Computed values

At the r2SCAN level, tetragonal ordered Hf0.5Zr0.5GeO4 [I-4, No. 82] (+1.5% (100) biaxial strain) shows a calculated band gap of 4.55 eV.
According to PBE+D3(BJ), hexagonal ordered In0.5Al0.5P [P-6m2, No. 187] (remark: doubtful) has an electronic density of states near the Fermi level (within about 0.2 eV) of 0.225 states/eV per atom.
At the PET-MAD-S 1.6 (machine-learned potential) level, hexagonal ordered Al0.5In0.5 [P-6m2, No. 187] shows a lowest ω_opt(Γ) (< 0 if imaginary) of 58.93 cm⁻¹.
At the PBE+D3(BJ) level, monoclinic AsCl4N2P [Cm, No. 8] shows an a-axis lattice constant of 6.661 Å, a lattice parameter b of 11.49 Å, a lattice parameter c of 4.975 Å, a ρ of 2.404 g cm⁻³, an average nearest-neighbor distance of 1.860 Å and a lattice parameter β (conventional cell) of 90.36 °.
At the PBEsol level, a nanosheet of SeTeW (biaxial in-plane strain ε = +2.4%) shows a strain energy of 14.51 meV per atom and an average in-plane stress (tensile positive) of 2.846 N/m.
At the PBE level, α-Ge3N4 (remark: doubtful: it includes the strain energy of another functional's geometry) shows an enthalpy of formation of -0.03 eV/atom. When Ge3N4 (phase not stated) is measured, the formation enthalpy is -68.2 kJ/mol (298 K).
According to PBEsol, tetragonal barium lead tin selenide BaPbSn2Se6 [P4/mmm, No. 123] has a mean atomic volume of 28.8 Å³/atom.
At the PBE level, CuAl2-type CrSb2 (magnetic moments reversed on every other (100) plane) shows a mean atomic volume of 20.0 Å³/atom. In the lab, CrSb2 (Pnnm) shows a volume of 22.59 Å³/atom (diffraction).
At the PBEsol level, cubic Li2S (-2% (001) biaxial strain) shows a strain energy of 3.733 meV per atom and an average in-plane stress (tensile positive) of -2.040 GPa.
According to RPBE, CoAu2Cu [C2/m] (-1% biaxial strain in the (100) plane) has a mean atomic volume of 15.4 Å³/atom.
At the HSE06@PBE level, rhombohedral ordered Ga1.5Al0.5O3 [R3, No. 146] (at the lattice parameters of In3AlO6) shows a calculated band gap of 2.90 eV. Measurements on Ga1.5Al0.5O3 (alloy, monoclinic beta, C2/m) find a band gap of 5.15 eV (film, XPS energy loss onset).
According to PBE, AgW2O6 [Fm-3m] has an electronic density of states near the Fermi level (within about 0.2 eV) of 0.156 states/eV per atom.
According to r2SCAN, Ti4NbN5 [R-3m] has an electronic density of states near the Fermi level (within about 0.2 eV) of 0.398 states/eV per atom.
According to PBE+D3(BJ), rhombohedral InSb3Se6 [R3m, No. 160] has an enthalpy of formation of -0.33 eV/atom.
According to PBEsol, half-Heusler TaFeSb [F-43m] has a mean atomic volume of 17.1 Å³/atom.
According to PBEsol, orthorhombic tantalum tungsten nitride TaWN2 [Pmm2, No. 25] (+0.5% (010) biaxial strain) has a longest W bond length in the first coordination shell of 2.207 Å and a lattice strain perpendicular to the (010) planes of -0.288 %.
According to HSE06, trigonal rubidium zirconium platinum bromide Rb4ZrPtBr12 [P-3m1, No. 164] has a calculated band gap of 2.48 eV.
According to PET-OMat-S (machine-learned potential), monoclinic Ag-Cu-Al compound AgCuAl3 [P2/m, No. 10] has a lowest ω_opt(Γ) (< 0 if imaginary) of 53.88 cm⁻¹.
At the r2SCAN level, tetragonal ordered Sc0.6Ga0.2Al0.2N [I4mm, No. 107] (-1.5% (001) biaxial strain) shows a mean atomic volume of 10.4 Å³/atom.
At the PET-MAD-S 1.6 (machine-learned potential) level, monoclinic Pt-Pd-Au compound PtPdAu2 [P2/m, No. 10] (under uniaxial strain of +1.5% in the [100] direction, other dimensions fixed) shows a strain energy of 2.187 meV per atom and an axial stress under uniaxial loading (tensile positive) of 2.867 GPa.
According to PBEsol, tetragonal sodium gadolinium titanium oxide NaGdTi2O6 [I-42m, No. 121] has an enthalpy of formation of -3.11 eV/atom.
According to HSE06@PBE, normal spinel Al2MgO4 has a calculated band gap of 7.08 eV.
According to PBEsol, orthorhombic Mn-Fe-Co-Ni compound MnFeCoNi [Pmm2, No. 25] (uniaxial [100] strain of +0.8%) has a mean atomic volume of 10.6 Å³/atom.
At the WC level, tetragonal ordered PbHf0.5Zr0.5O3 [P4/mmm, No. 123] shows an enthalpy of formation of -2.61 eV/atom.
At the MACE-MPA-0 (machine-learned potential) level, orthorhombic sodium strontium tin oxide NaSrSn2O6 [Cmmm, No. 65] shows an enthalpy of formation of -1.90 eV/atom.
According to PET-OMat-S (machine-learned potential), Ru2Ni3Si10 [I4/mmm] has a lowest ω_opt(Γ) (< 0 if imaginary) of 70.33 cm⁻¹.
According to RPBE, Na6S5O [P31m] (+3.6% biaxial strain in the (0001) plane, other dimensions held) has a calculated band gap of 0.97 eV.
At the PBE level, hexagonal Be-In compound Be3In [P-6m2, No. 187] shows an electronic density of states near the Fermi level (within about 0.2 eV) of 0.316 states/eV per atom and an average band velocity magnitude at EF of 8.028 10⁵ m/s.
At the PET-OMAD-S+D3(BJ) (machine-learned potential) level, anti-litharge CuI (uniaxial [110] strain of +2%) shows a strain energy of 0.492 meV per atom and an axial stress under uniaxial loading (tensile positive) of 0.340 GPa.
According to GW (G₀W₀@PBE), cubic CaO3Ti (at 3 GPa) has a calculated band gap of 3.45 eV. In experiments on CaO3Ti (Pnma) at ambient pressure, the band gap is 3.4 eV (single crystal).
At the optB86b-vdW level, cubic Pb-Ga compound PbGa [Pm-3m, No. 221] (remark: doubtful) shows an energy difference ΔE with respect to the I-4m2 phase of -100.0 meV per atom.
According to PBE+D3(BJ), trigonal indium gallium aluminum arsenide InGaAlAs3 [P3m1, No. 156] (remark: without LO-TO splitting) has a top zone-centre optical mode of 366 cm⁻¹.